First-principles data

We ran r²SCAN+rVV10 on CsMgPuTe3 (space group Cmcm) and found that its c-axis hole effective mass is 0.29 m_0, its hole effective mass along [100] is 1.3 m_0 and its hole effective mass along the b axis is 14 m_0.
We ran DFT (r2SCAN) on PbPtTeO6 (space group P-31c) and found that its in-plane (ab) hole effective mass is 3.6 m_0 and its c-axis hole effective mass is 1.5 m_0.
When In10NiS10 (space group Pbam) is calculated with DFT (r2SCAN), the c-axis hole effective mass is 0.22 m_0, the hole effective mass along [100] is 1.2 m_0 and the hole effective mass along the b axis is 1.8 m_0.
We ran DFT (r2SCAN) on CrLi4NbO12Te2 (space group P1) and found that its hole mass mh at 11 degrees from [1−10] is 2.8 m_0, its hole mass mh at 6 degrees from [110] is 3.8 m_0 and its hole mass 7° off the ab-plane normal is 20 m_0.
When cobalt pyrovanadate (Co2V2O7) (space group P21/c) is calculated with r²SCAN+U, the hole effective mass along [100] is 3.5 m_0 and the hole effective mass along the b axis is 24 m_0.
When Cl5CoPbRb (space group C2/c) is calculated with r²SCAN+U+rVV10, the hole band mass in a direction inclined at 2° to [001] is 0.90 m_0, the hole effective mass along the b axis is 6.2 m_0 and the effective hole mass along a direction tilted 2° from the normal to the b–c plane is 15 m_0.
We ran DFT (r2SCAN) on KO8SbV2 (space group Pnma) and found that its hole effective mass along the b axis is 2.2 m_0, its hole effective mass along [100] is 18 m_0 and its c-axis hole effective mass is 45 m_0.
We ran DFT (r2SCAN) on CrCm2O6 (space group C2/c) and found that its hole effective mass along the b axis is 3.6 m_0 and its c-axis hole effective mass is 3.9 m_0.
We ran r²SCAN+rVV10 on K6SBr2Cl2 (space group C2/m) and found that its hole mass mh at 5 degrees from [10−1] is 32 m_0.
When Ba3Ga2InO8 (space group C2/m) is calculated with DFT (r2SCAN), the hole effective mass along the b axis is 1.0 m_0, the effective hole mass along a direction 7° from the a axis is 3.9 m_0 and the hole mass 7° off the ab-plane normal is 20 m_0.
We ran DFT (r2SCAN) on BaF6Te (space group P21/c) and found that its hole band mass in a direction inclined at 3° to [001] is 1.6 m_0, its effective hole mass along a direction tilted 3° from the normal to the b–c plane is 4.5 m_0 and its hole effective mass along the b axis is 15 m_0.
When O6PtRb3Sr2 (space group C2/m) is calculated with DFT (r2SCAN), the effective hole mass along a direction 8° from the a axis is 2.0 m_0 and the hole mass 8° off the ab-plane normal is 10 m_0.
We ran r²SCAN+U on Mo3(PO4)4 (space group P21/c) and found that its hole mass mh at 12 degrees from [10−1] is 5.0 m_0, its hole effective mass along the b axis is 6.3 m_0 and its hole mass mh at 23 degrees from [101] is 17 m_0.
When chloroform (CHCl3) (space group Pnma) is calculated with r²SCAN+rVV10, the hole effective mass along the b axis is 2.5 m_0, the c-axis hole effective mass is 4.6 m_0 and the hole effective mass along [100] is 13 m_0.
We ran DFT (r2SCAN) on YAlO2S (space group P4mm) and found that its in-plane (ab) hole effective mass is 0.87 m_0 and its c-axis hole effective mass is 35 m_0.
We ran r²SCAN+U on BeF5Mo (space group C2/c) and found that its hole mass mh at 2 degrees from [101] is 24 m_0.
We ran r²SCAN+rVV10 on LiTl2RuCl6 (space group P-3m1) and found that its in-plane (ab) hole effective mass is 5.1 m_0 and its c-axis hole effective mass is 11 m_0.
We ran r²SCAN+rVV10 on BaCuLaS3 (space group Cmcm) and found that its hole effective mass along [100] is 1.1 m_0, its hole effective mass along the b axis is 1.7 m_0 and its c-axis hole effective mass is 2.5 m_0.
We ran DFT (r2SCAN) on CaP2 (space group P21/c) and found that its out-of-plane hole effective mass (⊥ ab) is 0.42 m_0, its hole effective mass along the b axis is 0.80 m_0 and its hole effective mass along [100] is 2.6 m_0.
When Cl6KMnNa2 (space group P1) is calculated with r²SCAN+U+rVV10, the hole mass mh at 16 degrees from [1−11] is 6.8 m_0 and the hole mass mh at 14 degrees from [1−1−1] is 28 m_0.
When I2InNa (space group R3m) is calculated with r²SCAN+rVV10, the in-plane (ab) hole effective mass is 2.0 m_0 and the c-axis hole effective mass is 0.36 m_0.
When Cl8Li2PbU (space group P-1) is calculated with r²SCAN+U, the hole band mass in a direction inclined at 4° to [001] is 3.2 m_0, the hole mass mh at 23 degrees from [110] is 30 m_0 and the hole mass mh at 18 degrees from [1−10] is 32 m_0.
We ran r²SCAN+rVV10 on AsBa4Cl5 (space group Immm) and found that its hole effective mass along [100] is 1.4 m_0 and its hole effective mass along the b axis is 13 m_0.
We ran DFT (r2SCAN) on CsF6HfNa (space group P-31c) and found that its in-plane (ab) hole effective mass is 8.6 m_0 and its c-axis hole effective mass is 5.0 m_0.
When ε-gallium telluride is calculated with r²SCAN+rVV10, the in-plane (ab) hole effective mass is 0.89 m_0 and the c-axis hole effective mass is 0.12 m_0. In the lab, GaTe (C2/m) shows a hole mass of 0.6 m_e (single crystal, density-of-states mass from a fit to Hall data). In the lab, GaTe (monoclinic, C2/m) shows a hole mass of 1.34 m_e.
When InO4Rb2Tl (space group P2/m) is calculated with DFT (r2SCAN), the hole mass mh at 18 degrees from [10−1] is 1.1 m_0, the hole effective mass along the b axis is 2.9 m_0 and the hole mass mh at 10 degrees from [101] is 4.3 m_0.
When B3Ga2Li2O9Rb (space group P2/c) is calculated with DFT (r2SCAN), the hole effective mass along the b axis is 8.2 m_0.
When C14H12B2O4 (space group P21/c) is calculated with r²SCAN+rVV10, the hole mass 9° off the ab-plane normal is 0.76 m_0, the hole effective mass along the b axis is 4.5 m_0 and the effective hole mass along a direction 9° from the a axis is 12 m_0.
We ran r²SCAN+rVV10 on I3K2Tl (space group Immm) and found that its hole effective mass along the b axis is 0.33 m_0, its hole effective mass along [100] is 7.9 m_0 and its c-axis hole effective mass is 32 m_0.
When ordered Rb0.5K0.5I (space group R-3m) is calculated with r²SCAN+rVV10, the in-plane (ab) hole effective mass is 2.4 m_0 and the c-axis hole effective mass is 2.4 m_0.
When AsBa3P (space group P21/c) is calculated with r²SCAN+rVV10, the c-axis hole effective mass is 0.45 m_0, the hole effective mass along the b axis is 2.2 m_0 and the hole effective mass perpendicular to the bc plane is 38 m_0.
We ran DFT (r2SCAN) on BiCuS3Sr (space group P21/m) and found that its hole effective mass along the b axis is 0.54 m_0.